First-principles data

- RuNiGe₂ in P4/mmm, +3% (001) biaxial strain: MS2 computed energy band gap 0.0 eV
- MgZn2O3 in P3m1, -2% biaxial strain in the (0001) plane: GGA-PBEsol strain energy per atom 6.403 meV atom⁻¹, mean in-plane stress σ∥ (positive = tensile) -4.386 GPa
- TiWO₅ in Amm2, under biaxial strain of +1.5% in the (100) plane, other dimensions fixed: GGA-PBE DOS within ~0.2 eV of EF 0.071 states/eV per atom, strain energy per atom 7.830 meV atom⁻¹, mean in-plane stress σ∥ (positive = tensile) 6.478 GPa
- K₂Zn₆O₇ in P4₂/mnm, -1.6% (001) biaxial strain: MACE-MPA-0 (machine-learned potential) mean atomic volume 14 A^3/atom [experiment: unstrained K2Zn6O7 (P42nm): volume = 13.20 Å³/atom (diffraction)]
- Al₂InGaTeSe₃, 2D sheet, biaxial strain ε∥ = +2%: PBE0@PBE (remark: doubtful) conduction band minimum below the vacuum level 3.4 eV
- Hf3SiO8 in Cmmm: PBE0 computed lowest direct bandgap 5.204 eV
- Cd₄SSe₂Te in C2/m: PET-OMAD-S (machine-learned potential) mean atomic volume 23 A^3/atom
- Ba8P4OH2 in I4/mmm: BLYP (remark: doubtful: it includes the strain energy of another functional's geometry) formation energy per atom -1.1 eV atom⁻¹
- zinc blende AlP: GGA-PBEsol mean atomic volume 21 A^3/atom
- PtNiGe₂ in P2₁/m, -0.5% (001) biaxial strain: SCAN DOS within ~0.2 eV of EF 0.348 states/eV per atom
- Mo₅Ni in Cmmm, under 7.5 GPa: GGA-PBE DOS within ~0.2 eV of EF 0.977 states/eV per atom
- AgAl in P6̄m2, [0001] axis strained uniaxially by +1.6%: GGA-PBE computed energy band gap 0.0 eV